r²SCAN + spin-orbit coupling gives Po2Se (space group P63mc) a SOC-corrected r2SCAN band gap of 0.00 eV.

As measured, Na6ZnS4 (P63mc) has a band gap of 3.47 eV (diffuse reflectance). r²SCAN + spin-orbit coupling predicts that hexagonal Na$_{6}$ZnS$_{4}$ (sodium zinc sulfide) (space group No. 186) has a SOC-corrected r2SCAN band gap of 2.75 eV.

r²SCAN + spin-orbit coupling predicts that rhombohedral Li$_{3}$Mg$_{5}$SnAs$_{3}$ (lithium magnesium tin arsenide) (space group No. 160) has a SOC-corrected r2SCAN band gap of 0.06 eV.

r²SCAN + spin-orbit coupling predicts that Sr2AgBr5 (space group C2/c) has a SOC-corrected r2SCAN band gap of 2.84 eV.

r²SCAN + spin-orbit coupling gives monoclinic Na$_{3}$LaY$_{2}$Se$_{6}$ (sodium lanthanum yttrium selenide) (space group No. 12) a SOC-corrected r2SCAN band gap of 2.24 eV.

r²SCAN + spin-orbit coupling predicts that KTlSiSe3 (space group C2/m) has a SOC-corrected r2SCAN band gap of 2.02 eV.

r²SCAN + spin-orbit coupling gives orthorhombic CH$_{4}$N$_{4}$O$_{2}$ (space group No. 43) a SOC-corrected r2SCAN band gap of 3.41 eV.

r²SCAN + spin-orbit coupling predicts that orthorhombic Fr$_{2}$Ag$_{2}$ZrSe$_{4}$ (francium silver zirconium selenide) (space group No. 21) has a SOC-corrected r2SCAN band gap of 2.21 eV.